DFT results

crystal & space group & system & functional & result & measured \\
\hline
BaCaMn$_{4}$As$_{4}$ & #123 & - & r2SCAN meta-GGA & volumetric mass density 5.28 g/cm³; formation energy ΔE$_{cp}$ relative to the most competing phases 49 meV atom⁻¹; E$_{coh}$ per atom 3.76 eV per atom & - \\
LiClO4 & I41/amd & - & r2SCAN meta-GGA & volumetric mass density 2.50 g/cm³; formation energy ΔE$_{cp}$ relative to the most competing phases 119 meV atom⁻¹; E$_{coh}$ per atom 2.96 eV per atom & LiClO4 (orthorhombic, Pnma): density = 2.43 g/cm³ (293 K) \\
hexagonal CsNiF$_{3}$ & - & compare: structure & DFT (PBEsol) & volume V from the PBE functional revised for solids (PBEsol) 17.18 Å³/atom; PBEsol formation energy -2.140 eV per atom; maximum local magnetic moment (PBEsol) 1.61 Bohr magnetons & volume = 17.60 Å³/atom (diffraction) \\
CsTlAl$_{2}$O$_{4}$ & #216 & - & HSE06 hybrid DFT & formation energy from the elements -2.35 eV per atom & - \\
ordered Cs$_{0.5}$Li$_{0.5}$Br & #129 & - & r²SCAN+rVV10 & formation energy from the elements -1.90 eV per atom & - \\
CoSbS & #198 & - & HSE06 hybrid DFT & computed energy gap 1.40 eV & CoSbS (phase not stated): band gap = 0.69 eV (from high-temperature resistivity, resistivity Arrhenius fit) \\
NaTlSe$_{2}$ & #166 & - & r2SCAN meta-GGA & volumetric mass density 6.29 g/cm³; formation energy ΔE$_{cp}$ relative to the most competing phases 28 meV atom⁻¹; E$_{coh}$ per atom 2.71 eV per atom & - \\
Zr$_{2}$Pd$_{2}$In & #127 & - & r2SCAN meta-GGA & average energy of the filled Pd d states -3.97 eV & - \\